First-principles data

PBEsol gives a (31-1)-oriented surface of Sc5S7 [C2/m, monoclinic] a surface energy σ of 0.6 J/m².
r2SCAN predicts that LaAgAs2 [Pbcm, orthorhombic] has an enthalpy of formation of -1.0 eV/atom.
r²SCAN+rVV10 predicts that DyBr2Cl [C2/m] has an enthalpy of formation of -2.3 eV/atom.
r2SCAN gives a (221)-oriented surface of CsCl-type ZrZn a surface energy σ of 2.0 J/m².
r²SCANh gives Mn5O8 [C2/m] a largest atomic magnetic moment of 4.08 Bohr magnetons, a Js of 0.00 T and an energetic preference for ferromagnetism over the lowest-lying alternative ordering of -23 meV per magnetic atom. When Mn5O8 (C2/m) is measured, the ordered moment is 2.4 μB (for Mn, 9 K, neutron powder diffraction).
r²SCAN+rVV10 gives a (110)-oriented surface of MgSnP2 [I-42d, tetragonal] a valence band maximum below the vacuum level of 5.7 eV.
r2SCAN predicts that LaHf4N6 [C2/m, monoclinic] has a theoretical density of 10.31 g/cm³, an energy above the convex hull of competing phases of 262 meV/atom, a cohesive energy of 6.94 eV/atom and a DOS at EF of 0.18 per eV per atom.
the study of adsorption in HSE06 (starting from r²SCAN's structures) gives a (0001)-oriented surface of ZrTaNi6 [P-6m2, hexagonal] (remark: on one of two sides that nearly tie) an E_ads(H) from HSE06 of -0.85 eV, an E_ads(S) from HSE06 of -2.484 eV and a difference in adsorption energies (H minus S) at the HSE06 level of 1.63 eV.
r²SCAN+U gives HfV2O6 [Pbcn] a theoretical density of 6.88 g/cm³ and an energy above the convex hull of competing phases of 19 meV/atom.
r²SCANh gives MoIn3Al8Sb12 [P1] (remark: the magnetic order is undecided) a total magnetic moment per atom of 0.0 μ_B/atom.
r2SCAN predicts that the (0001) surface of Sc3Mo2Si3 [P63/mcm] has a workfunction of 3.5 eV.
RPA, on RPBE's structures predicts that a (112)-oriented surface of Pd3Cu3Ga2 [P-4m2, tetragonal] (sites: 1) has an adsorption energy ΔE_ads of H at the random-phase approximation (RPA) level of -0.37 eV.
r²SCAN+rVV10 gives Sn5SbTe4 [I4/mmm, tetragonal] an enthalpy of formation of -0.2 eV/atom.
r2SCAN predicts that a (11-1)-oriented surface of La2Ir2Ga [C2/c, monoclinic] has a workfunction of 2.9 eV.
r²SCAN+rVV10 gives ScRu2Sb [Fm-3m, cubic] a particle elongation (Gibbs–Wulff construction) of 1, an equilibrium morphology flatness of 1, a weighted surface energy of the Wulff shape of 2.179 J/m², a formation energy at a particle size of 5 nm of -0.397 eV/atom and an equilibrium crystal shape (ECS) sphericity Ψ of 0.93.
r2SCAN gives the (011) surface of MgCoNi [Amm2] a surface energy σ of 1.6 J/m².